Simulation summary

[r2SCAN+D3(BJ)] trigonal Mg2Al2S2Se3 (P-3m1): volume per atom = 22 Å³ per atom
[PBEsol] orthorhombic Nb3Mo5 (Cmmm): volume per atom = 16 Å³ per atom
[r2SCANh] CuAgCoBr4 (I-4): volume per atom = 28 Å³ per atom
[MACE-MPA-0 (machine-learned potential)] Li2BaTiO4 (I-42m): volume per atom = 14 Å³ per atom
[vdW-DF2] Heusler YAu2In (Fm-3m): volume per atom = 24 Å³ per atom [expt.: volume = 20.58 Å³/atom (diffraction)]
[MACE-MPA-0 (machine-learned potential)] rhombohedral Na2LiRhCl6 (R3): volume per atom = 25 Å³ per atom
[MACE-MPA-0 (machine-learned potential)] trigonal InAl3P3N (P3m1): volume per atom = 19 Å³ per atom
[r²SCAN] trigonal HgMg2S2Te (P3m1): volume per atom = 27 Å³ per atom
[HSE06] NiSiO3 (R-3): volume per atom = 9 Å³ per atom
[HISS] monoclinic Nb6Pt3CuNi2 (C2/m): volume per atom = 15 Å³ per atom
[AM05] tetragonal FrGaO2 (I-42d): volume per atom = 18 Å³ per atom
[MACE-MPA-0 (machine-learned potential)] orthorhombic In2NP (Pmm2): volume per atom = 21 Å³ per atom
[SevenNet-0 (machine-learned potential)] orthorhombic MgRuO4 (Pnc2), +1.6% biaxial strain in the (001) plane: volume per atom = 11 Å³ per atom
[SOGGA] hcp cadmium, at 3 GPa: volume per atom = 20 Å³ per atom [expt.: Cd (P63/mmc) at ambient pressure: volume = 21.59 Å³/atom (diffraction)]
[EAM (force field)] cubic MgZrAuAg (F-43m): volume per atom = 19 Å³ per atom
[MACE-MPA-0 (machine-learned potential)] monoclinic Cs2KCo3Se6 (C2/m), +2.4% biaxial strain in the (100) plane: volume per atom = 24 Å³ per atom
[CAM-B3LYP] trigonal zinc orthotitanate (P-3m1): volume per atom = 12 Å³ per atom [expt.: Zn2TiO4 (P4322): volume = 10.81 Å³/atom (diffraction)]
[PET-MAD-S 1.6 (machine-learned potential)] rhombohedral BaPdAlGa (R3m): volume per atom = 25 Å³ per atom
[PET-OMat-S (machine-learned potential)] triclinic Na2YAgI5Br (P1): volume per atom = 40 Å³ per atom
[HSE06] tetragonal Mg3Zr4Al (P4/mmm): volume per atom = 21 Å³ per atom
[SOGGA] tetragonal BaCd2AgSi (I4mm): volume per atom = 24 Å³ per atom
[r²SCAN] tetragonal Sb2CrO2S3 (I4/mmm): volume per atom = 16 Å³ per atom
[PBEsol] tetragonal lanthanum vanadate (I41/a): volume per atom = 13 Å³ per atom [expt.: LaVO4 (P21/c): volume = 13.91 Å³/atom (diffraction)]
[PBEsol+D3(BJ)] tetragonal MgAlGaSnAs4 (I-4), at 3 GPa: volume per atom = 23 Å³ per atom
[r2SCAN50] K2ZrWO6 (Fm-3m): volume per atom = 13 Å³ per atom
[SevenNet-0+D3(BJ) (machine-learned potential)] monoclinic InGa3TeSe2S (Cm): volume per atom = 27 Å³ per atom
[PBEsol] Sc3Ni2Cd (P4/mmm): volume per atom = 17 Å³ per atom
[MACE-MPA-0 (machine-learned potential)] monoclinic Y2TeSeF2 (C2/m), +1% biaxial strain in the (010) plane: volume per atom = 24 Å³ per atom
[N12] Ta3VC2 (Pm): volume per atom = 13 Å³ per atom
[LDA] CdI2-type hafnium ditelluride, at 0.5 GPa: volume per atom = 27 Å³ per atom
[HSE06] Sr5EuMg2Ag4 (I4/mmm): volume per atom = 33 Å³ per atom
[HSE06] rhombohedral Mo2Si3C5 (R3m), -0.5% uniaxial strain along [0001]: volume per atom = 11 Å³ per atom